Calculated properties

At the the Boltzmann equation for a metal (r2SCAN, scaled by Ziman's formula, with PBEsol's spin-orbit correction) level, TaHfSc₂CN₃ (P4mm) (spin-orbit: if heavy) shows a r2SCAN Ziman electron-phonon resistivity at 77 K, SOC-corrected where applicable of 3.20 μΩ cm.
At the r2SCAN level, the (114) surface plane of Zn₃SiAs₂Se₂ (P4̄m2) shows a specific surface energy of 0.54 J/m^2.
According to Boltzmann equation in PET-MAD, on a structure that the potential relaxed and DFT didn't, SnAl₂Si₂O₈ (C2/c) (temperature: 300) has a direction-averaged lattice thermal conductivity at 300 K from the phonon BTE with a machine-learning interatomic potential of 2.28 W/m·K, a phonon thermal conductivity in the direction of highest conductivity at 300 K from Boltzmann transport calculations with an ML potential of 2.60 W/m·K, a lowest principal lattice thermal conductivity (LTC) at 300 K from a phonon BTE calculation with a machine learning potential (MLP) of 2.04 W/m·K, a max-to-min anisotropy ratio of the phonon thermal conductivity at 300 K from BTE calculations with a machine-learned force field of 1.27, a direction-averaged LTC in the isotopically pure limit at 300 K (MLP-based phonon BTE) of 2.28 W/m·K and a mean relative phonon linewidth at 300 K (BTE, machine-learning potential) of 2.26 %.
At the AMSET in r2SCAN with spin-orbit coupling level, SnWMo2O8 (Cm) (temperature: 300, carriers: electrons, doping: 19) shows an electron mobility at 300 K (AMSET) of 6 cm2/V·s, a thermoelectric power from AMSET for 10¹⁹ electrons/cm³ at 300 K of -474 μV K⁻¹ and a maximum n-type power factor at 300 K (AMSET) of 10.7 μW/(cm K²).
According to r2SCAN+U, MgCo2MnO6 (R3) has a density of 5.37 g/cm3.
At the r2SCAN level, Ru4AlSi3 (P4/mmm) shows a density of 8.59 g/cm3, a decomposition energy ΔEd (compound minus competing phases) of 7 meV per atom, a cohesion energy of 6.07 eV atom⁻¹ and a N(EF) of 0.16 per eV per atom.
According to r2SCAN+D4, AsP (P63mc) (orbitals: As P) has an As p contribution to the monolayer conduction band minimum of 40 %, a relative P-s weight at the conduction band edge of the isolated layer of 6 % and a P p contribution to the monolayer conduction band minimum of 39 %.
At the r2SCAN level, Mg3N2 (P-3m1) shows an E_form of -0.79 eV atom⁻¹. When Mg3N2 (Ia-3) is measured, the formation enthalpy is -461.08 kJ/mol, or -0.95575 eV/atom (298 K).
At the HSE06+D3 level, ordered W₀.₅Mo₀.₅S₂ (P6̄m2) shows a calculated minimum vertical gap between the valence and conduction bands of 2.07 eV, a bandgap calculated with spin–orbit coupling (SOC) of 1.19 eV, a density of 6.76 g/cm3 and a decomposition energy ΔEd (compound minus competing phases) of 0 meV per atom. When W0.5Mo0.5S2 (alloy, P63/mmc) is measured, the smallest direct gap is 1.86 eV (300 K, A exciton transition energy, exciton binding not added). When W0.5Mo0.5S2 (alloy, P63/mmc) is measured, the band gap is 1.4 eV (photoluminescence at ambient conditions).
At the r2SCAN level, the (100) surface of Ge5P6 (P21/m) shows a VBM depth below vacuum of 5.28 eV.
At the r2SCAN level, GaTi₅HfSbH₂ (P4/mmm) shows a density of 7.13 g/cm3, a cohesion energy of 4.42 eV atom⁻¹ and a N(EF) of 0.924 per eV per atom.
At the r2SCAN level, Al₄AgCs₃O₈ (P1̄) shows an E_form of -2.56 eV atom⁻¹.